Calculated properties

r²SCAN gives In₂S₂Te (space group I4₁md, #109) a lattice constant a of 7.626 Å and a lattice constant c of 11.08 Å.

r²SCAN gives CaCu6Sb4 (space group P3) a lattice constant a of 7.586 Å and a lattice constant c of 4.059 Å.

r²SCAN gives Cr_Mn in MnW₂Ti (space group F4̄3m, #216) (1 of 8 replaced) a lattice constant a of 6.149 Å, a mean distance from the doped site to its 8 nearest neighbours of 2.671 Å and a change in volume per atom of 0.229 %.

r²SCAN predicts that Si_P in In₃AgP₂Te₂ (space group P4̄m2, #115) (1 of 8 replaced) has a lattice constant a of 4.316 Å, a lattice constant c of 12.76 Å, a mean distance from the doped site to its 4 nearest neighbours of 2.567 Å and a change in volume per atom of 0.210 %.

GGA-PBEsol predicts that Al_Fe in spinel FeLu₂S₄ (1 of 4 replaced) has a lattice constant a of 10.62 Å, a mean distance from the doped site to its 4 nearest neighbours of 2.294 Å and a change in volume per atom of -0.084 %.

r²SCAN gives Al_Ni in CuNi₄Ta (space group F4̄3m, #216) (1 of 16 replaced) a lattice constant a of 6.580 Å, a mean distance from the doped site to its 6 nearest neighbours of 2.307 Å and a change in volume per atom of 1.263 %.

r²SCAN gives Pd₄PtFe₅ (space group P4/mmm, #123) a lattice constant a of 2.714 Å, a lattice constant c of 18.66 Å, a density of 10.87 g/cm³, a mean distance to the nearest neighbour of 2.675 Å and a shortest distance between two atoms of 2.673 Å.

r²SCAN gives Ru_Cu in SnZnCu₂Se₄ (space group I4̄2m, #121) (1 of 8 replaced) a lattice constant a of 5.706 Å, a lattice constant c of 11.47 Å, a mean distance from the doped site to its 4 nearest neighbours of 2.476 Å and a change in volume per atom of 1.043 %.

r²SCAN predicts that Br_Se (site 2 of 2) in Pb₃SSeTe (space group P3m1, #156) (1 of 6 replaced) has a lattice constant a of 4.442 Å, a lattice constant c of 21.38 Å, a mean distance from the doped site to its 6 nearest neighbours of 3.274 Å and a change in volume per atom of 0.908 %.

r²SCAN+D3(BJ) gives VZrSe₄ (space group P2/m, #10) a lattice constant a of 6.055 Å, a lattice constant b of 3.604 Å, a lattice constant c of 6.252 Å and a β of the conventional cell of 90.15 °.

r²SCAN predicts that CoCaF₅ (space group C2/c, #15) (remark: not the ground state) has a lattice constant a of 8.965 Å, a lattice constant b of 6.479 Å and a lattice constant c of 7.567 Å.

r²SCAN predicts that Sb_Os in OsBaO₃ (space group Pm3̄m, #221) (1 of 7 replaced) has a lattice constant a of 4.077 Å, a mean distance from the doped site to its 6 nearest neighbours of 2.171 Å and a change in volume per atom of 3.733 %.

GGA-PBEsol predicts that a thin film exposing the (010) face of AlNiPt₂Co₂ (≈7-Å-thick layer, indices in the ordered crystal's lattice basis) has a lattice constant a of 5.220 Å, a lattice constant b of 8.251 Å, a mean distance to the nearest neighbour of 2.482 Å and a height between the outermost atoms of 5.562 Å.

r²SCAN predicts that Ru_Si in wurtzite-stannite Cu₂MgSiS₄ (1 of 4 replaced) has a lattice constant a of 7.569 Å, a lattice constant b of 6.417 Å, a lattice constant c of 6.181 Å, a mean distance from the doped site to its 4 nearest neighbours of 2.239 Å and a change in volume per atom of 0.695 %.

r²SCAN predicts that ZnNi₃Ca₂Si₄ (space group P4̄m2, #115) has a lattice constant a of 3.986 Å and a lattice constant c of 9.721 Å.

r²SCAN predicts that Ga substituting for Al in Sr2AlNbO6 (space group Fm-3m) (1 in 4) has a lattice constant a of 7.813 Å, a mean distance from the doped site to its 6 nearest neighbours of 1.954 Å and a change in volume per atom of 1.003 %.

r²SCAN predicts that P_S in Ag₃GeS₄ (space group I4̄2m, #121) (1 of 16 replaced) has a lattice constant a of 5.646 Å, a lattice constant c of 11.20 Å, a mean distance from the doped site to its 4 nearest neighbours of 2.385 Å and a change in volume per atom of -0.211 %.

r²SCAN predicts that As substituting for S in Ag2CuSnS4 (space group I-4) (25% As) has a lattice constant a of 5.670 Å, a lattice constant c of 11.30 Å, a mean distance from the doped site to its 4 nearest neighbours of 2.507 Å and a change in volume per atom of 2.222 %.

r²SCAN predicts that Ti_Pd in A15 PdV₃ (1 of 8 replaced) has a lattice constant a of 4.787 Å, a mean distance from the doped site to its 12 nearest neighbours of 2.664 Å and a change in volume per atom of 0.400 %.

r²SCAN predicts that In₂Zn₃Ge₃N₈ (space group Cmm2, #35) has a lattice constant a of 6.514 Å, a lattice constant b of 6.596 Å and a lattice constant c of 9.375 Å.

r²SCAN predicts that TiTa2NbC3 (space group R3m) has a lattice constant a of 3.122 Å and a lattice constant c of 30.38 Å.

Experimentally, GeS2 (I-42d) has a = 5.48, c = 9.143 Å (diffraction). r²SCAN gives GeS₂ (space group I4̄2d, #122) a lattice constant a of 5.679 Å and a lattice constant c of 9.015 Å.

r²SCAN gives Cu substituting for W in ZnWO4 (space group P2/c) (1 in 4) a lattice constant a of 4.620 Å, a lattice constant b of 5.708 Å, a lattice constant c of 4.932 Å, a mean distance from the doped site to its 6 nearest neighbours of 1.928 Å and a change in volume per atom of -1.077 %.

r²SCAN predicts that Ru₂LaBaGe₂ (space group P4mm, #99) has a lattice constant a of 4.350 Å and a lattice constant c of 7.882 Å.

GGA-PBEsol gives Ir_Co (site 1 of 3) in PdCo₆ (space group R3̄m, #166) (4.17% Ir doping) a lattice constant a of 2.528 Å, a lattice constant c of 42.90 Å, a mean distance from the doped site to its 12 nearest neighbours of 2.520 Å and a change in volume per atom of 1.416 %.

GGA-PBEsol gives La_Ba in Au₃BaSi (space group C2/m, #12) (1 of 6 replaced) a lattice constant a of 9.043 Å, a lattice constant b of 9.055 Å, a lattice constant c of 5.303 Å, a mean distance from the doped site to its 16 nearest neighbours of 3.392 Å and a change in volume per atom of -1.081 %.

r²SCAN predicts that Si substituting for Al in Rh3CuAl2 (space group P4/mmm) (1 in 8) has a lattice constant a of 2.959 Å, a lattice constant c of 8.880 Å, a mean distance from the doped site to its 14 nearest neighbours of 2.712 Å and a change in volume per atom of -0.514 %.

r²SCAN predicts that Sc₂PBi (space group R3m, #160) has a lattice constant a of 3.815 Å, a lattice constant c of 21.55 Å, a density of 6.048 g/cm³, a mean distance to the nearest neighbour of 2.736 Å and a shortest distance between two atoms of 2.613 Å.

r²SCAN gives Br_Se (next to 4 Hg) in Hg₃BeSe₂Te₂ (space group Pmm2, #25) (1 of 8 replaced) a lattice constant a of 4.267 Å, a lattice constant b of 4.356 Å, a lattice constant c of 12.73 Å, a mean distance from the doped site to its 4 nearest neighbours of 3.009 Å and a change in volume per atom of 1.955 %.

r²SCAN predicts that Mn_Ti in Ni₇Ti (space group Fm3̄m, #225) (1 of 4 replaced) has a lattice constant a of 7.051 Å, a mean distance from the doped site to its 12 nearest neighbours of 2.489 Å and a change in volume per atom of -0.215 %.

r²SCAN predicts that N_As in rock-salt InAs (1 of 16 replaced) has a lattice constant a of 5.657 Å, a mean distance from the doped site to its 6 nearest neighbours of 2.561 Å and a change in volume per atom of -1.457 %.

r²SCAN predicts that ZnPd₅ (space group P6̄2m, #189) has a lattice constant a of 4.756 Å, a lattice constant c of 4.504 Å, a density of 11.25 g/cm³, a mean distance to the nearest neighbour of 2.728 Å and a shortest distance between two atoms of 2.711 Å.